Simulation summary

Crystal & Space group & System & Method & Result & measured \\
\hline
Ag2In2SSe3 & C2 & - & r²SCAN & length of lattice vector a 13.15 Å; unit-cell edge length b 6.124 Å; unit-cell edge length c 6.047 Å & - \\
Cr4GeC2P & P-6m2 & Se at the P position (Se_P), 1-in-4 replacement & r²SCAN & length of lattice vector a 3.043 Å; unit-cell edge length c 11.59 Å; ⟨d⟩ from the doped site to its 6 NNs 2.482 Å; change in cell volume per atom 2.856 % & - \\
VNi2Ge & P21/m & - & r²SCAN & length of lattice vector a 5.048 Å; unit-cell edge length b 3.780 Å; unit-cell edge length c 5.217 Å; density 8.325 g cm⁻³; mean distance to the closest neighbouring atom 2.390 Å; conventional-cell β 105.1 deg & - \\
Hf5Si3 & P63/mcm & Be at the Si position (Be_Si), 1-in-12 replacement & r²SCAN & length of lattice vector a 7.845 Å; unit-cell edge length c 5.493 Å; ⟨d⟩ from the doped site to its 11 NNs 2.863 Å; change in cell volume per atom -0.282 % & - \\
La2Fe3 & P-3m1 & - & r²SCAN & length of lattice vector a 4.124 Å; unit-cell edge length c 8.183 Å & - \\
VPd2Au2 & I4/mmm & - & r²SCAN & length of lattice vector a 2.791 Å; unit-cell edge length c 20.00 Å; density 14.02 g cm⁻³; mean distance to the closest neighbouring atom 2.704 Å; closest atom–atom distance 2.646 Å & - \\
indium orthotantalate (InTaO4) & Cmmm & - & HSE & length of lattice vector a 6.740 Å; unit-cell edge length b 6.995 Å; unit-cell edge length c 3.139 Å; density 8.074 g cm⁻³; mean distance to the closest neighbouring atom 2.000 Å; closest atom–atom distance 1.953 Å & - \\
TiRuCoAl & F-43m & - & r²SCAN & length of lattice vector a 5.917 Å; density 7.532 g cm⁻³; mean distance to the closest neighbouring atom 2.562 Å; closest atom–atom distance 2.562 Å & - \\
YAsO & Cm & Cl substituting for O, 1 in 10 & GGA-PBEsol & length of lattice vector a 5.605 Å; unit-cell edge length b 14.09 Å; unit-cell edge length c 3.920 Å; ⟨d⟩ from the doped site to its 4 NNs 2.558 Å; change in cell volume per atom 2.342 % & - \\
Mo2CoAl9 & P1 & - & r²SCAN & length of lattice vector a 4.841 Å; unit-cell edge length b 4.841 Å; unit-cell edge length c 9.078 Å & - \\
RbCrF6 & R-3 & - & GGA-PBEsol & length of lattice vector a 7.540 Å; unit-cell edge length c 7.489 Å; density 3.397 g cm⁻³; mean distance to the closest neighbouring atom 1.919 Å; closest atom–atom distance 1.772 Å & - \\
MgNi4O8 & R-3m & Co at the Ni position (Co_Ni) (site 2 of 2), 1-in-8 replacement & GGA-PBEsol & length of lattice vector a 5.614 Å; unit-cell edge length c 14.52 Å; ⟨d⟩ from the doped site to its 6 NNs 1.908 Å; change in cell volume per atom -1.514 % & - \\
TaMoCN & P-3m1 & P at the C position (P_C), 1-in-8 replacement & r²SCAN & length of lattice vector a 2.964 Å; unit-cell edge length c 11.61 Å; ⟨d⟩ from the doped site to its 6 NNs 2.377 Å; change in cell volume per atom 2.703 % & - \\
Mo4Ni3 & Cmmm & Pb substituting for Mo (15-fold site), 1 in 16 & r²SCAN & length of lattice vector a 4.762 Å; unit-cell edge length b 8.227 Å; unit-cell edge length c 4.823 Å; ⟨d⟩ from the doped site to its 15 NNs 2.913 Å; change in cell volume per atom 1.730 % & - \\
SrCu2O3 & P2/m & - & r²SCAN & length of lattice vector a 3.938 Å; unit-cell edge length b 3.514 Å; unit-cell edge length c 6.077 Å; density 5.484 g cm⁻³; mean distance to the closest neighbouring atom 2.016 Å; mean Sr–neighbor distance (8 nearest neighbors) 2.635 Å & - \\
HfPd6Zn5 & Cmmm & - & r²SCAN & length of lattice vector a 4.079 Å; unit-cell edge length b 12.14 Å; unit-cell edge length c 7.077 Å & - \\
AgInPtO4 & Imma & - & r²SCAN & length of lattice vector a 6.289 Å; unit-cell edge length b 6.557 Å; unit-cell edge length c 9.161 Å & - \\
In4AlN5 & I-4m2 & C at the N position (C_N) (site 3 of 3), 1-in-25 replacement & r²SCAN & length of lattice vector a 3.436 Å; unit-cell edge length c 24.57 Å; ⟨d⟩ from the doped site to its 4 NNs 2.115 Å; change in cell volume per atom 0.582 % & - \\
W3Al & Pm-3n & Cd at the Al position (Cd_Al), 1-in-8 replacement & r²SCAN & length of lattice vector a 4.992 Å; ⟨d⟩ from the doped site to its 12 NNs 2.832 Å; change in cell volume per atom 0.877 % & - \\
SrCaNi4Sn2 & P-6m2 & In at the Sn position (In_Sn), 1-in-8 replacement & r²SCAN & length of lattice vector a 4.340 Å; unit-cell edge length c 10.13 Å; ⟨d⟩ from the doped site to its 6 NNs 2.537 Å; change in cell volume per atom 0.179 % & - \\
Ba2LaN2 & C2/m & - & r2SCAN+D3(BJ) & length of lattice vector a 6.633 Å; unit-cell edge length b 3.827 Å; unit-cell edge length c 10.90 Å; density 5.416 g cm⁻³; mean distance to the closest neighbouring atom 2.674 Å; mean Ba–neighbor distance (3 nearest neighbors) 2.687 Å & - \\
Al2TeSe & P3m1 & Zn at the Al position (Zn_Al) (site 2 of 4), 1-in-16 replacement & r2SCAN+D3(BJ) & length of lattice vector a 3.934 Å; unit-cell edge length c 16.40 Å; ⟨d⟩ from the doped site to its 4 NNs 2.507 Å; change in cell volume per atom -1.654 % & - \\
CuBO2 & I-42d & - & HSE & length of lattice vector a 4.342 Å; unit-cell edge length c 6.815 Å; density 5.499 g cm⁻³; mean distance to the closest neighbouring atom 1.647 Å; closest atom–atom distance 1.488 Å & - \\
Fe3As & P63/mmc & - & r²SCAN & length of lattice vector a 5.216 Å; unit-cell edge length c 4.295 Å; density 7.956 g cm⁻³; mean distance to the closest neighbouring atom 2.519 Å; closest atom–atom distance 2.489 Å & - \\
phosphorus(V) bromide (PBr5) & Pbcm & - & GGA-PBEsol & length of lattice vector a 5.874 Å; unit-cell edge length b 17.62 Å; unit-cell edge length c 8.407 Å; density 3.285 g cm⁻³; mean distance to the closest neighbouring atom 2.324 Å; closest atom–atom distance 2.188 Å & a = 5.62, b = 16.91, c = 8.29 Å (diffraction, on the paper's own axes), density = 3.6 g/cm³ \\
Ta3Ir & Pm-3n & Mn at the Ta position (Mn_Ta), 1-in-24 replacement & r²SCAN & length of lattice vector a 5.131 Å; ⟨d⟩ from the doped site to its 14 NNs 2.963 Å; change in cell volume per atom -0.870 % & - \\
SrB2F8 & C2/m & Si at the B position (Si_B), 1-in-8 replacement & r²SCAN & length of lattice vector a 11.98 Å; unit-cell edge length b 4.978 Å; unit-cell edge length c 4.643 Å; ⟨d⟩ from the doped site to its 4 NNs 1.675 Å; change in cell volume per atom 2.505 % & - \\
Ta3Mo & P-1 & - & r²SCAN & length of lattice vector a 3.259 Å; unit-cell edge length b 4.590 Å; unit-cell edge length c 9.700 Å & - \\
ScTiNi4Ga2 & Amm2 & - & r²SCAN & length of lattice vector a 7.837 Å; unit-cell edge length b 4.009 Å; unit-cell edge length c 6.948 Å; density 7.105 g cm⁻³; mean distance to the closest neighbouring atom 2.456 Å; mean Ga–neighbor distance (6 nearest neighbors) 2.406 Å & - \\
delafossite LaCuO2 & R-3m & - & HSE & length of lattice vector a 3.835 Å; unit-cell edge length c 17.03 Å & a = 3.833, c = 17.092 Å (delafossite) \\
disodium peroxide (NaO) & P-6m2 & - & GGA-PBEsol & length of lattice vector a 3.685 Å; unit-cell edge length c 4.350 Å; density 2.531 g cm⁻³; mean distance to the closest neighbouring atom 1.976 Å; mean Na–neighbor distance (6 nearest neighbors) 2.406 Å & NaO (hexagonal, P-62m): density = 2.6 g/cm³ \\
Pt2Al & Fm-3m & Cu at the Pt position (Cu_Pt), 1-in-16 replacement & r²SCAN & length of lattice vector a 5.767 Å; ⟨d⟩ from the doped site to its 4 NNs 2.519 Å; change in cell volume per atom -0.508 % & - \\